HSE06 hybrid DFT gives CaHfO3 (space group R3c) a formation energy from the elements of -3.45 eV per atom. In experiments on CaHfO3 (Pnma), the formation enthalpy is -433 kcal/mol (298 K).

r2SCAN meta-GGA gives SrScNi (space group Cmcm) a shear modulus of 14 GPa and an E-modulus of 38 GPa.

r2SCAN meta-GGA gives Y3Ni4As4 (space group Immm) an average surface energy of the equilibrium crystal shape of 0.933 J m-2, an area fraction of the dominant facet family in the Wulff shape of 53 %, an equilibrium morphology flatness of 1.13, an elongation of the Wulff shape of 1.25, a sphericity of the Wulff shape of 0.88 and an energy of formation for a particle 5 nanometres in size of -0.851 eV per atom.

r2SCAN+rVV10 gives the ilmenite-type ZnTiO3 (10-17) surface a surface energy γ of 1.07 J m-2.

HSE06 hybrid DFT predicts that BaCa7Sn16O40 (space group Fmm2) has a formation energy from the elements of -1.96 eV per atom.

r2SCAN+rVV10 predicts that the ferroelectric perovskite CdTiO3 (010) surface (space group Pna2_1) has an ionization potential (IP) of 6.76 eV.

r2SCAN meta-GGA predicts that Hf2ZrN4 (space group C2/m) has a shear modulus of 124 GPa and an E-modulus of 309 GPa.

r2SCAN meta-GGA gives cubic Sc2O3 (space group Ia-3) (spin polarisation off) a cell volume per atom of 11.9 Å^3/atom. Experiment gives Sc2O3 (Ia-3) a volume of 11.89 Å³/atom (296 K, diffraction).